DFT results

With r²SCAN-L, we obtain for orthorhombic Al4NAs3 (Amm2, orthorhombic) ((010) plane strained biaxially by +1%) a calculated band gap of 0.00 eV.
With DFT-HSE06, we obtain for VW3CN3 (P3m1) a calculated band gap of 0.00 eV.
With DFT-PBEsol, we obtain for Cd2Hg3Zn3Se8 (P3m1) a calculated band gap of 0.00 eV.
Calculations on cubic MgHfPdIn (F-43m, cubic) with DFT-r2SCAN yield a calculated band gap of 0.00 eV.
With HISS+SOC, we obtain for L12 TiPt3 (Pm-3m) a calculated band gap of 0.00 eV.
Calculations on rhombohedral Na2PbCdCl6 (R3, rhombohedral) with HSE12 yield a calculated band gap of 4.91 eV.
In the lab, unstrained InSe (γ, R3m) shows a band gap of 1.29 eV. With BEEF-vdW, we obtain for gamma-InSe ((0001) plane strained biaxially by -3%) a calculated band gap of 0.99 eV.
Calculations on GaAlPSb (P-4m2) (at 1.5 GPa) with DFT-HSE06 yield a calculated band gap of 1.06 eV.
Calculations on NiAs-type IrSn (at 6 GPa) with DFT-HSE06 yield a calculated band gap of 0.00 eV.
Calculations on Bi2N (R-3m) with MVS yield a calculated band gap of 0.00 eV.
Calculations on hexagonal WMo3S8 (P-6m2, hexagonal) with HISS yield a calculated band gap of 1.41 eV.
Calculations on tetragonal Rb2MgGeO4 (I-4, tetragonal) with DFT-HSE06 yield a calculated band gap of 5.24 eV.
Calculations on Li2TlCl3 (Immm) with optB86b-vdW yield a calculated band gap of 3.77 eV.
With HSE12s, we obtain for tetragonal WZrTa2Ge2 (I4mm, tetragonal) a calculated band gap of 0.00 eV.
Calculations on tetragonal VIr5 (P4/mmm, tetragonal) (at the lattice parameters of VPt5) with DFT-PBEsol yield a calculated band gap of 0.00 eV.
With DFT-HSE06, we obtain for tetragonal AlZn (I4_1/amd, tetragonal) a calculated band gap of 0.00 eV.
Calculations on orthorhombic Al4AsSb3 (Amm2, orthorhombic) with revTPSS yield a calculated band gap of 0.62 eV.
With DFT-HSE06, we obtain for orthorhombic AgSbS (Pnma, orthorhombic) a calculated band gap of 0.85 eV.
Calculations on rhombohedral CaSrNF (R3m, rhombohedral) with DFT-r2SCAN yield a calculated band gap of 1.96 eV.
With DFT-HSE06, we obtain for InGa3Al2N6 (P-4m2) a calculated band gap of 2.69 eV.
Experiment gives Ga0.75Al0.25As (alloy, F-43m) a band gap of 1.81 eV (film, 300 K, direct, reflectivity). With DFT-HSE06, we obtain for monoclinic Ga3AlAs4 (Cm, monoclinic) (at the lattice parameters of Ga3AlP4) a calculated band gap of 0.67 eV.
With GW (G₀W₀@HSE06), we obtain for trigonal ZrHfGeS6 (P3m1, trigonal) a calculated band gap of 1.55 eV.
Calculations on monoclinic Ti3S2O4 (C2/m, monoclinic) with HSE06+D3(BJ) yield a calculated band gap of 2.21 eV.
With DFT-HSE06, we obtain for rhombohedral Ga3Al2P2Sb3 (R3m, rhombohedral) a calculated band gap of 0.80 eV.
With DFT-HSE06, we obtain for rhombohedral SrIrF6 (R-3, rhombohedral) (remark: doubtful) a calculated band gap of 2.09 eV.
Calculations on orthorhombic Ca3SSe2 (Immm, orthorhombic) with DFT-HSE06 yield a calculated band gap of 3.06 eV.
Calculations on cubic Ba2AuSb (Fm-3m, cubic) ((001) plane strained biaxially by +3%) with TM yield a calculated band gap of 0.51 eV.
With DD-r²SCANH, we obtain for Li2TlRhO4 (P2/m) a calculated band gap of 2.39 eV.
With DFT (LDA), we obtain for monoclinic CaV2O6 (C2/m, monoclinic) a calculated band gap of 2.74 eV.
In experiments on unstrained CdF2 (cubic fluorite, Fm-3m), the band gap is 8.0 eV. Calculations on fluorite CdF2 (Fm-3m) (-1.5% uniaxial strain along [111]) with PBEsol+D3 yield a calculated band gap of 2.97 eV.
As measured, unstrained MgAgSb (I-4c2) has a band gap of 0.16 eV (estimate from experiment). With DFT-HSE06, we obtain for beta-MgAgSb (P4/nmm) (+1.5% biaxial strain in the (100) plane) a calculated band gap of 0.00 eV.
Calculations on triclinic TlGaCl3F3 (P1, triclinic) with DD-RSH-CAM yield a calculated band gap of 3.85 eV.